Computed values

monoclinic Hf₂TiVN₄ (P2/m, #10) was studied in DFT (PBE), where its net magnetic moment equals 0.00 μB per atom.
Within DFT (PBE), CsCl-type CsAu (Pm3̄m, #221) ([110] axis strained uniaxially by +1%) is found to have a lowest optical phonon at the zone centre (negative if imaginary) of 44.82 cm⁻¹ and a mean electronic relative permittivity of 4.945.
Within DFT (PBEsol), trigonal Zn₂HgS₂Te (P3m1, #156) is found to have a formation energy of -0.43 eV per atom.
tetragonal Mo₂Fe₂N (P4/mmm, #123) was studied in DFT (PBEsol), where its density of states within about 0.2 eV of the Fermi level equals 0.941 states/eV per atom, its spin polarisation near the Fermi level equals 27.69 % and its largest spin moment on one atom equals 0.480 μB.
Within DFT (PBE), Sn2SeTe (R-3m) (at 3 GPa) is found to have a computed band gap of 0.00 eV.
In the lab, unstrained CdS (greenockite, P63mc) shows a bulk modulus of 60.7 GPa (single crystal, 298 K, adiabatic, constant electric field). Within DFT-LDA, CdS (F-43m) (on the lattice of CdSe) is found to have a bulk modulus of 36 GPa.
Within PBE+U, rhombohedral Mg₃NiRhO₆ (R3̄c, #167) is found to have a net magnetic moment of 0.09 μB per atom.
In experiments on Ir (Fm-3m) at ambient pressure, the volume is 14.15 Å³/atom (diffraction). fcc Ir (Fm-3m) (at 4.5 GPa) was studied in revTPSS, where its volume equals 13.9 Å³ per atom.
Within DFT (PBE), tetragonal Cs₂PbSnBr₆ (P4/mmm, #123) (-2.4% (110) biaxial strain) is found to have a lattice constant a of 5.958 Å, a lattice constant c of 11.63 Å, a density of 4.312 g/cm³, a mean distance to the nearest neighbour of 3.171 Å, a shortest distance from Cs to its first shell of neighbours of 4.114 Å and a longest distance from Cs to its first shell of neighbours of 4.310 Å.
Within CHGNet 0.3.0 (machine-learned potential), orthorhombic ordered W₀.₅Mo₀.₅O₃ (Amm2, #38) ((001) plane strained biaxially by +2%, remaining dimensions unchanged) (remark: without LO-TO splitting) is found to have a highest zone-center phonon frequency of 882 cm⁻¹.
In experiments on unstrained ZnS (wurtzite, P63mc), the hole mass is 0.6 m_e. Within DFT (PBE), 8H-ZnS (+0.8% (0001) biaxial strain) is found to have a hole mass (harmonic mean over directions) of 0.395 m_e, an energy relative to the unstrained cell of 0.912 meV/atom and a mean in-plane stress, positive in tension of 1.095 GPa.
Within PET-MAD-S 1.6 (machine-learned potential), rhombohedral ordered AlP₀.₆As₀.₄ (R3m, #160) is found to have a formation energy of -0.68 eV per atom.
ilmenite-type MgSnO₃ was studied in HSE06@PBE, where its computed smallest direct gap equals 4.587 eV.
cubic ordered Y₂Mg₀.₅Zn₀.₅Se₄ (F4̄3m, #216) (pressure: 2 GPa) was studied in DFT (PBE), where its lattice constant a equals 11.47 Å, its density equals 4.739 g/cm³, its mean distance to the nearest neighbour equals 2.617 Å, its shortest distance from Mg to its first shell of neighbours equals 2.561 Å, its longest distance from Mg to its first shell of neighbours equals 2.561 Å and its change in volume equals -3.426 %.
Within DFT (PBE), hexagonal Li₃Cl₂Br (P6̄m2, #187) is found to have a mean electron effective mass of 0.47 electron masses.
Within DFT (PBEsol), cubic KLaZrNbO₆ (F4̄3m, #216) is found to have a lattice constant a of 8.124 Å, a density of 5.674 g/cm³, a mean distance to the nearest neighbour of 2.175 Å, a shortest distance from La to its first shell of neighbours of 2.873 Å and a longest distance from La to its first shell of neighbours of 2.873 Å.
monoclinic ordered Mg₁.₅Zn₁.₅WN₄ (Pm, #6) ((001) plane strained biaxially by +3%, remaining dimensions unchanged) was studied in DFT (PBEsol), where its mean electron effective mass equals 1.08 electron masses.
Within DFT (PBE), rhombohedral Ca₂SiCO₆ (R32, #155) ((0001) plane strained biaxially by +2.4%, remaining dimensions unchanged) is found to have an energy relative to the unstrained cell of 8.213 meV/atom and a mean in-plane stress, positive in tension of 4.194 GPa.
ZrTiAs2 (P-6m2) (P-6m2 order with 9% unlike pairs) was studied in PET-OMat-S (machine-learned potential), where its formation energy equals -1.02 eV per atom.
EuPd2Ge2 (P4/nmm) (-0.75% biaxial strain in the (110) plane) was studied in DFT (PBE), where its lattice constant a equals 4.371 Å, its lattice constant c equals 10.21 Å, its density equals 8.690 g/cm³, its mean distance to the nearest neighbour equals 2.673 Å, its shortest distance from Eu to its first shell of neighbours equals 3.290 Å and its longest distance from Eu to its first shell of neighbours equals 3.386 Å.
Within HSEsol, monoclinic ordered InP₀.₅As₀.₅ (Pm, #6) (ordered Pm structure with 56% unlike-atom pairs) is found to have a computed band gap of 0.84 eV.
Experiment gives unstrained SrSn2As2 (R-3m) a = 4.204, c = 26.726 Å (diffraction). rhombohedral SrSn₂As₂ (R3̄m, #166) (+0.8% (0001) biaxial strain) was studied in DFT (PBEsol), where its lattice constant a equals 4.253 Å, its lattice constant c equals 26.20 Å, its density equals 5.765 g/cm³, its mean distance to the nearest neighbour equals 2.864 Å, its shortest distance from Sn to its first shell of neighbours equals 2.800 Å and its longest distance from Sn to its first shell of neighbours equals 2.800 Å.
Within PET-OMAD-S (machine-learned potential), rhombohedral Li₂VNbO₆ (R3̄, #148) is found to have a lowest optical phonon at the zone centre (negative if imaginary) of -305.3 cm⁻¹.
MgPb2TeO6 (Fm-3m) (+0.75% biaxial strain in the (001) plane) was studied in r2SCAN meta-GGA, where its density equals 8.564 g/cm³, its mean distance to the nearest neighbour equals 2.116 Å, its shortest distance from Te to its first shell of neighbours equals 1.917 Å, its longest distance from Te to its first shell of neighbours equals 1.927 Å and its strain normal to the (001) plane equals -0.615 %.
HfTa (P4/mmm) was studied in SCAN, where its density of states within about 0.2 eV of the Fermi level equals 1.249 states/eV per atom.
hexagonal RhCo₃ (P6̄m2, #187) was studied in DFT (PBE), where its net magnetic moment equals 1.42 μB per atom.
Within r2SCAN+D3(BJ), trigonal ordered Hf₀.₆Zr₀.₄S₀.₆Se₁.₄ (P3m1, #156) (+0.75% (0001) biaxial strain) is found to have a volume of 24.7 Å³ per atom.
monoclinic Zr₅CN₄ (C2/m, #12) was studied in DFT (PBEsol), where its shortest distance from Zr to its first shell of neighbours equals 2.266 Å and its longest distance from Zr to its first shell of neighbours equals 2.315 Å.
monoclinic HfZr₅N₆ (C2/m, #12) was studied in DFT-LDA, where its density of states within about 0.4 eV of the Fermi level equals 0.330 states/eV per atom.
La2PbZrO6 (R32) was studied in DFT (PBE), where its mean electron effective mass equals 1.77 electron masses.
tetragonal Co₂Ag (P4/mmm, #123) was studied in DFT (PBEsol), where its density equals 7.800 g/cm³, its mean distance to the nearest neighbour equals 2.509 Å, its lattice constant a equals 4.271 Å, its lattice constant c equals 2.635 Å and its mean distance from the Ag site to its 10 nearest neighbours equals 2.534 Å.
cubic Sr₂RuSnO₆ (Fm3̄m, #225) was studied in MACE-MPA-0 (machine-learned potential) (remark: without LO-TO splitting), where its highest zone-center phonon frequency equals 766 cm⁻¹.